perovskite lanthanum lutetium oxide, -3% axial strain in the [010] direction / SevenNet-l3i5 (machine-learned potential) / cell volume per atom 15 Å3/atom
SnGe7Si4 [#156] / BLYP / formation energy per atom 0.1 eV per atom
Lu2CoGa8 [P4/mmm] / PW91 / formation energy per atom -0.4 eV per atom
CuInPCl [#24], biaxially strained by +1% in the (001) plane / PBEsol (remark: doubtful) / strain along the (001) plane normal -1.514 %
Ru [Fm-3m], at 4 GPa / GFN1-xTB (tight binding) / cell volume per atom 14 Å3/atom; vs lab value: Ru (P63/mmc) at ambient pressure: volume 13.55 Å³/atom (diffraction)
3C-aluminum nitride / PBE+D3 / formation energy per atom -1.5 eV per atom; vs lab value: AlN (P63mc): formation enthalpy -76.47 kcal/mol (single crystal, 298.15 K, direct nitridation calorimetry)
HgZnSSe [R3m], +3% biaxial strain in the (0001) plane, other dimensions held / PBE / mean nearest-neighbour distance 2.529 angstrom / shortest Se–X distance (X in the first shell) 2.494 angstrom / distance from Se to its farthest first-shell neighbor 2.689 angstrom
MgCdZn2O4 [#25], (100) biaxial strain, ε∥ = -3%, ε⊥ = 0 / PBE (remark: doubtful) / hole effective mass (harmonic mean over directions) 0.543 m_0
Y2Ga2AlInN6 [P1], P1 order with 57% unlike pairs / HSE06+D3(BJ)-ATM / calculated band gap Eg 3.2 eV
RhCuAl2 [#123] / r2SCAN / calculated band gap Eg 0.0 eV
ordered Zn0.5Cd0.5O [#8], (010) biaxial strain, ε∥ = +2%, ε⊥ = 0 / PET-OMAD-S (machine-learned potential) / elastic strain energy 8.673 meV per atom / average of the two in-plane principal stresses (tension taken as positive) 4.855 GPa
cubic perovskite CsHgF3 [#221], biaxially strained by -1% in the (001) plane / PBE+D3(BJ) / cell volume per atom 19 Å3/atom; vs lab value: unstrained CsHgF3 (Pm-3m): volume 19.09 Å³/atom (diffraction)
CrSb2F12 [P-1] / rev-vdW-DF2 / formation energy per atom -2.3 eV per atom
CaLaTi2O6 [#225] / MACE-MPA-0 (machine-learned potential) / cell volume per atom 12 Å3/atom
HfSiC2 [#156] / PBE / bulk modulus 166 GPa
NbWMo2 [Fm-3m] / PET-OMat-S (machine-learned potential) (remark: without LO-TO splitting) / maximum zone-center phonon frequency (no LO-TO splitting) 243 cm⁻¹